MACE-MPA-0 (machine-learned potential) run on tetragonal Sc5IrNi4 (P4/mmm), (101)-oriented surface, d_slab = 9.2 Å finished: surface energy = 1.71 J/m²
HSE06 hybrid DFT run on orthorhombic TiCoAl (Cmcm) (remark: doubtful: it includes the strain energy of another functional's geometry) finished: energy of formation = -0.36 eV per atom
HSE06 hybrid DFT run on monoclinic ScVO4 (P2/c) finished: theoretical band gap = 3.51 eV [measured: ScVO4 (I41/amd): optical gap = 3.49 eV (77 K, lowest band of the luminescence excitation spectrum)]
vdW-DF2 run on Mg2Si (Pnma) finished: theoretical band gap = 0.00 eV [measured: Mg2Si (antifluorite, Fm-3m): band gap = 0.77 eV (0 K, indirect)]
HSE06+D3(BJ) run on trigonal LaGeI (P-3m1), neutral interstitial germanium, 24-atom supercell finished: density of states within about 0.4 eV of the Fermi level = 0.196 states/eV per atom
HSE06 hybrid DFT run on tetragonal Hf2Zr2NbN5 (I4mm) finished: density of states within about 0.4 eV of the Fermi level = 0.245 states/eV per atom
HSE06 hybrid DFT run on monoclinic VAlO3 (P2_1/m), (100)-oriented surface, d_slab = 14.7 Å (remark: not the ground state) finished: net moment = 0.40 μB per atom
DFT (PBEsol) run on tetragonal CoAl4 (I4/mmm) finished: density of states within about 0.4 eV of the Fermi level = 0.437 states/eV per atom